Calculated properties

| compound | space group | method | mean atomic volume [Å³ per atom] | measured |
|---|---|---|---|---|
| Y2Cu2O5 | C2/m | DFT (PBEsol) | 11.9 | Y2Cu2O5 (Pna21): volume = 13.14 Å³/atom (diffraction) |
| CsSnFBr2 | P21/m | PET-MAD-S 1.6 (machine-learned potential) | 31.7 | - |
| LiNbWO6 | P-421m | DFT (PBEsol) | 11.3 | volume = 11.29 Å³/atom (diffraction) |
| InGa4AlP4Sb2 | Cm | DFT (PBEsol) | 23.7 | - |
| CaSb2O4 | C2/m | rVV10 | 16.9 | - |
| BaSrCa2Sb2O | I4mm | r2SCAN+rVV10 | 28.8 | - |
| Ti2FePtSb2 | I-42d | HSE06 hybrid DFT | 17.9 | - |
| LaPd4Al2 | I4/mmm | DFT (PBEsol) | 16.9 | - |
| Mg4ZnCd3Te8 | C2 | DFT (PBEsol) | 33.0 | - |
| Co6Ga2Al4ZnIn | C2/m | r2SCAN meta-GGA | 13.3 | - |
| MgCd2SSe2 | Imm2 | r2SCAN meta-GGA | 26.7 | - |
| TiNbPd14 | Cmmm | DFT (PBEsol) | 14.7 | - |
| Hf2TiSe6 | P-31m | HSE06+D3 | 24.4 | - |
| Fe2Co | P-3m1 | PET-OMat-S (machine-learned potential) | 11.5 | - |
| Ta3Mo5 | I4/mmm | DFT (PBEsol) | 16.1 | - |
| V2ZnN | P63/mmc | r2SCAN meta-GGA | 11.5 | - |
| CaZrGe2O7 | C2 | DFT (PBEsol) | 13.5 | - |
| NaCaTlSn | F-43m | DFT (PBEsol) | 26.9 | - |
| cesium magnesium tribromide | P63/mmc | PBEsol+D3(BJ) | 30.0 | - |
| Mg6Ir2Ag | P-3m1 | r2SCAN meta-GGA | 17.0 | - |
| Mg4Sc3TiRh4Pt4 | P-42m | DFT (PBEsol) | 15.6 | - |
| BaPd2Ge | R-3m | r2SCAN meta-GGA | 23.5 | - |
| MgSc3Zn | Cmcm | PET-OMat-S (machine-learned potential) | 21.7 | - |
| MgCdZnSe3 | P63mc | HSE06 hybrid DFT | 26.2 | - |